Computed values

## GaAl5Sb5As (Cm)
HSE06 results
formation energy from the elements: -0.3 eV/atom

## ZrTa2Hf3 (P4/mmm)
PBEsol results
formation energy from the elements: 0.2 eV/atom

## La2PdZnAs2O2 (P-4m2)
LDA results
remark: doubtful: it includes the strain energy of another functional's geometry
formation energy from the elements: -2.0 eV/atom

## rhombohedral KClF6 (R-3, no. 148)
PET-MAD-S 1.6 (machine-learned potential) results
formation energy from the elements: -1.3 eV/atom

## tetragonal LaHgAsO (P4/nmm, no. 129)
r²SCAN+rVV10 results
formation energy from the elements: -1.9 eV/atom

## monoclinic CoBiS4 (C2/m, no. 12)
rVV10 results
formation energy from the elements: -0.3 eV/atom

## monoclinic Rb2HfBr4I2 (C2/m, no. 12)
PBEsol results
formation energy from the elements: -1.7 eV/atom

## La2GdPb9 (P-3m1)
r2SCAN results
formation energy from the elements: -0.5 eV/atom

## tetragonal YCu2Ga2 (I4/mmm, no. 139)
WC results
formation energy from the elements: -0.4 eV/atom

## orthorhombic SrSi (Pnma, no. 62)
HSE06 results
remark: doubtful: it includes the strain energy of another functional's geometry
formation energy from the elements: -0.5 eV/atom
expt.: SrSi (Cmcm): formation enthalpy = -103.4 kJ/mol (powder, 298 K, Knudsen effusion mass spectrometry and weight loss)

## cubic Al2RuPd (Fm-3m, no. 225)
HSE06 results
formation energy from the elements: -1.0 eV/atom

## rhombohedral KCoSe2 (R3m, no. 160)
PBEsol results
formation energy from the elements: -0.6 eV/atom

## rhombohedral VNbC (R3m, no. 160)
SOGGA results
formation energy from the elements: -0.4 eV/atom

## monoclinic ordered Sr2.5Ca0.5Ga2As4 (C2, no. 5)
PET-MAD-S 1.6 (machine-learned potential) results
formation energy from the elements: -1.1 eV/atom

## orthorhombic Li3Y6Al2In (Immm, no. 71)
PBEsol results
formation energy from the elements: -0.3 eV/atom

## rhombohedral Sn4MgS5 (R-3m, no. 166)
r2SCAN results
formation energy from the elements: -0.6 eV/atom